Computed values

r2SCAN meta-GGA gives Ba3Y4O9 in R32 a volume of 17.1 Å³ per atom.
In the lab, NaPb3 (Pm-3m) shows a volume of 29.13 Å³/atom (diffraction). DFT-LDA predicts that NaPb3 in P63/mmc has a volume of 27.5 Å³ per atom.
r2SCAN+rVV10 gives CsCoO2 in Cmce a volume of 18.4 Å³ per atom.
r2SCAN meta-GGA gives RbMnI3 in Cc a volume of 47.7 Å³ per atom.
r2SCAN+U predicts that LiMnO₆Si₂ in P2₁/c, no. 14 has a volume of 10.3 Å³ per atom.
r2SCAN+rVV10 predicts that RbVN2 in P4/nmm has a volume of 15.3 Å³ per atom.
GGA-PBE gives ClGaSe in Pnnm, no. 58 a volume of 30.6 Å³ per atom.
r2SCAN+D4 gives stibnite-type BiSbSe₃ a volume of 28.6 Å³ per atom.